| formula | symmetry | case | observed | method | calculated energy gap [eV] |
|---|---|---|---|---|---|
| argon | R-3m, no. 166 | at a pressure of 2 GPa | Ar (solid, Fm-3m) at ambient pressure: band gap 14.16 eV (4.2 K, exciton absorption series limit) | DD-RSH-CAM | 14.54 |
| Pt2CuAgGa4 | Pm | - | - | HSE12s | 0.00 |
| TiZnAu intermetallic | I4mm, no. 107 | - | - | PBEsol+DMFT | 0.00 |
| CrMoP2 (chromium molybdenum phosphide) | P-6m2, no. 187 | ordered P-6m2 structure with 12% unlike-atom pairs | - | OFR2 | 0.00 |
| Mg2Cd8SeSTe8 | P1, no. 1 | - | - | EV93 | 1.44 |
| Cu2SiS3 | Imm2, no. 44 | - | Cu2SiS3 (Cc): band gap 2.56 eV (powder) | HSE06 | 1.17 |
| LiLuS2 (lithium lutetium sulfide) | R-3m, no. 166 | -4.5% biaxial strain parallel to (0001) | - | r2SCAN | 1.90 |
| Rh3ReAs4 (rhodium rhenium arsenide) | Pm, no. 6 | +1% biaxial strain parallel to (001) | - | HSEsol | 0.00 |
| Ti10Zn8GaGe (titanium zinc gallium germanide) | I4/mmm, no. 139 | - | - | HSE06 | 0.00 |
| vacancy-ordered double perovskite caesium hexachloroplatinate | - | - | optical gap 2.16 eV (powder) | HSE06 | 3.46 |
| Pb5ZnSe3Te3 | P3m1 | - | - | revM11 | 4.39 |
| Ga6InN4Sb3 | Cm, no. 8 | - | - | HSE06 | 0.00 |
| FeIr3 intermetallic | Pm-3m, no. 221 | +2.25% biaxial strain parallel to (111) | - | r2SCAN | 0.00 |
| CaZrSeO6 | P312 | -1.6% biaxial strain in the (11-20) plane | - | HSE06 | 3.97 |
| YCa3NP2 | Immm, no. 71 | - | - | HSE06 | 1.37 |
| Rh3Ni3Cu intermetallic | Cm, no. 8 | lattice fixed to that of Co3Ni3Cu | - | HSE12s | 0.00 |